Crystal, Space group, Method, Result, expt.
Fe2(SO4)3, "P21/c, no. 14", r2SCAN+U, effective mass of holes at 12° to the bc-plane normal 11 m_0; effective hole mass parallel to b 12 m_0; effective mass of holes at 12° to the c-axis 24 m_0, -
CuTe2I, "P21/c, no. 14", r2SCAN+rVV10, in-plane electron effective mass 1.2 m_0; m*_DOS (electrons) 1.5 m_0; 300 K effective density of conduction-band states NC 4.5e+19 per cm³; energy separation to the next conduction band 0.00 eV; hole effective mass mh* 1.5 m_0; intralayer hole effective mass 1.4 m_0, -
Y3Pd4Si4, "Immm, no. 71", DFT (r2SCAN), PDOS(EF) of yttrium 4d orbitals per eV per atom of Y 0.76; PDOS(EF) of palladium 4d orbitals per eV per atom of Pd 0.29; PDOS(EF) of silicon 3p orbitals per eV per atom of Si 0.47, -
TlAgHgS2, "C2/m, no. 12", r2SCAN+rVV10, distance between the nearest mercury and sulfur atoms 2.45 Å; distance between the nearest silver and sulfur atoms 2.47 Å; distance between the nearest thallium and sulfur atoms 3.02 Å, -
BaSb2O6, "P-31m, no. 162", DFT (r2SCAN), stiffness matrix element C11 215 GPa; stiffness matrix element C12 101 GPa; stiffness matrix element C13 50.9 GPa; stiffness matrix element C33 108 GPa; stiffness matrix element C44 35.1 GPa; stiffness matrix element C15 -15.7 GPa, -
Na2Li2NiF6, "P-31m, no. 162", r2SCAN+U, me* in the ab plane 36 m_0; electron effective mass along the c axis 16 m_0, -
InSbBr6, "C2, no. 5", r2SCAN+rVV10, bulk modulus B0 14 GPa, -
monoclinic SrCrO4, -, DFT (r2SCAN), EFG Vzz (Sr) 5.27 ×10²¹ V/m²; electric field gradient asymmetry η at the strontium nucleus 0.30; unsigned quadrupole coupling constant (QCC) of Sr 38.9 MHz; maximum strontium nuclear quadrupole resonance (NQR) frequency 6.43 MHz; EFG Vzz (Cr) 1.57 ×10²¹ V/m²; electric field gradient asymmetry η at the chromium nucleus 0.93, "field gradient asymmetry = 0.33 (for Sr, by nuclear magnetic resonance), quadrupole coupling = 35 MHz (for Sr, for ⁸⁷Sr, by nuclear magnetic resonance)"
TaWTeSe3, "Pm, no. 6", r2SCAN+rVV10, E_above_hull 21 meV atom⁻¹; cohesive energy 5.19 eV/atom; D_calc 8.87 g/cm^3; heat of formation with spin-orbit effects included -0.620 eV/atom, -
Ca2LaNi3Pt6, "R-3m, no. 166", DFT (r2SCAN), unsigned quadrupole coupling constant (QCC) of La 47.7 MHz; maximum lanthanum nuclear quadrupole resonance (NQR) frequency 10.2 MHz, -
AgGa2Al, "P3m1, no. 156", DFT (r2SCAN), ε1 at 633 nm -41; dielectric loss factor ε″ at 633 nm wavelength 22, -
LaEuTe2, "R-3m, no. 166", r2SCAN+rVV10, La 5d electron count per atom (filled states) 2.1; La 4f electron count per atom (filled states) 0.2; La 4f-band center vs. EF (occupied states) -2.35 eV; Eu 5d electron count per atom (filled states) 1.6; Eu 4f electron count per atom (filled states) 6.9; Eu 4f-band center vs. EF (occupied states) -0.67 eV, -
C13H9BrO, "P-1, no. 2", r2SCAN+rVV10, distance between the nearest carbon and hydrogen atoms 1.08 Å; distance between the nearest carbon and oxygen atoms 1.23 Å; closest C–C contact distance 1.38 Å; distance between the nearest carbon and bromine atoms 1.90 Å, -
AlSn4, "P2/c, no. 13", DFT (r2SCAN), C_abs/V of a small sphere in water (400–700 nm) 6.6 μm²/μm³; C_abs/V of a small sphere in water (700–1350 nm) 1.6 μm²/μm³, -
Cs3Li2UCl9, P-3m1, r2SCAN+U, me* in the ab plane 9.7 m_0; electron effective mass along the c axis 46 m_0, -
Ba2PtZn3, "Fmmm, no. 69", DFT (r2SCAN), ε1 at 633 nm -9.5; dielectric loss factor ε″ at 633 nm wavelength 10, -